Computed values

compound & space group & case & method & remark & highest optical phonon frequency at Γ [cm^-1] & observed \\
\hline
MgNiO$_{2}$ & I4$_{1}$/amd & under biaxial strain of +1% in the (001) plane & hybrid DFT (HSE06) & not the ground state; without LO-TO splitting & 527 & - \\
IrPS & P213 & - & HSE03 & without LO-TO splitting & 490 & - \\
Li$_{2}$ClBr & P$\bar{4}$m2 & under 2 GPa & r2SCAN+D3(BJ) & without LO-TO splitting & 423 & - \\
CaScCo2Pb2 & P-3m1 & - & DFT (PBEsol) & without LO-TO splitting & 232 & - \\
Sr6SnPbNF & F-43m & - & DFT (PBEsol) & without LO-TO splitting & 374 & - \\
InAl$_{2}$B$_{2}$As$_{5}$ & R3m & +1.12% shear deformation between [11$\bar{2}$0] and [0001] & DFT (r2SCAN) & without LO-TO splitting & 621 & - \\
BaCaSnO$_{4}$ & Cmcm & - & hybrid DFT (HSE06) & without LO-TO splitting & 785 & - \\
CrIr$_{5}$ & Cmmm & - & DFT (r2SCAN) & without LO-TO splitting & 254 & - \\
Ba$_{2}$HfPtO$_{6}$ & Fm$\bar{3}$m & - & DFT (PBEsol) & without LO-TO splitting & 798 & - \\
BaAs$_{2}$B$_{2}$O$_{7}$ & R32 & - & DFT (r2SCAN) & without LO-TO splitting & 1201 & - \\
HfTiS$_{2}$Se$_{2}$ & P3m1 & - & rVV10 & without LO-TO splitting & 316 & - \\
Ba$_{2}$TiGeO$_{6}$ & Fm$\bar{3}$m & - & PET-OMat-S (machine-learned potential) & without LO-TO splitting & 668 & - \\
SbInF$_{6}$ & R$\bar{3}$ & cell parameters taken from SbRhF$_{6}$ & DFT (r2SCAN) & without LO-TO splitting & 541 & - \\
NiWO4 & P2/c & +3% biaxial strain in the (100) plane & hybrid DFT (HSE06) & not the ground state; without LO-TO splitting & 901 & unstrained NiWO4 (P2/c): highest zone-centre phonon = 887 cm⁻¹ (powder, Raman scattering) \\
TlK$_2$RbBr$_4$ & P2/m & ε$_{biax}$ = +1.2% in the (001) plane & DFT (r2SCAN) & without LO-TO splitting & 127 & - \\
Pt3Ge & Pm-3m & on the lattice of Ni3Ge & hybrid DFT (HSE06) & without LO-TO splitting & 361 & - \\
Ag10PtAu & Fmmm & -1.5% biaxial strain in the (100) plane & MACE-MPA-0 (machine-learned potential) & without LO-TO splitting & 156 & - \\
CoPtNiSi₃ & R3m & - & PET-OMat-S (machine-learned potential) & without LO-TO splitting & 380 & - \\
Cd$_{2}$SnPbGe$_{2}$P$_{2}$As$_{2}$ & P1 & - & MACE-MPA-0 (machine-learned potential) & without LO-TO splitting & 284 & - \\
Ni2Ag3 & R-3m & - & SevenNet-l3i5 (machine-learned potential) & without LO-TO splitting & 216 & - \\
Sc$_{2}$TiN$_{3}$ & Immm & cell parameters taken from Sc$_{2}$ZrN$_{3}$ & PET-OMAD-S (machine-learned potential) & without LO-TO splitting & 547 & - \\
ZnNiCu & Imma & - & DFT (PBEsol) & without LO-TO splitting & 411 & - \\
NiSn$_{2}$ & Fm$\bar{3}$m & - & SevenNet-0 (machine-learned potential) & without LO-TO splitting & 117 & - \\
Zr$_{3}$NbGa$_{2}$N$_{2}$ & P3m1 & cell parameters taken from Ti$_{3}$NbGa$_{2}$N$_{2}$ & SevenNet-0 (machine-learned potential) & without LO-TO splitting & 736 & - \\
Nb$_{5}$Ir & Cmmm & - & hybrid DFT (HSE06) & without LO-TO splitting & 258 & - \\
ZrV2S3Se3 & P3m1 & - & rVV10 & without LO-TO splitting & 319 & - \\
SrCdSi & P63/mmc & on the lattice of SrAgSi & PET-MAD-S 1.6 (machine-learned potential) & without LO-TO splitting & 307 & - \\
Ga$_{4}$PAsSb$_{2}$ & Pmm2 & - & DFT (PBEsol) & without LO-TO splitting & 323 & - \\
InAl$_{6}$P$_{6}$As & R3m & cell parameters taken from GaAl$_{6}$P$_{6}$As & revPBE0 & without LO-TO splitting & 502 & - \\
CaNa$_{2}$SiSTe$_{3}$ & Cm & - & DFT (PBEsol) & without LO-TO splitting & 486 & - \\
IrO2 & P42/mnm & +2% uniaxial strain along [100], other dimensions held & hybrid DFT (HSE06) & without LO-TO splitting & 738 & unstrained IrO2 (rutile, P42/mnm): highest zone-centre phonon = 752 cm⁻¹ (A1g, highest of Raman-active modes only, Raman scattering) \\
NaGeSb & P3m1 & - & WC & without LO-TO splitting & 221 & - \\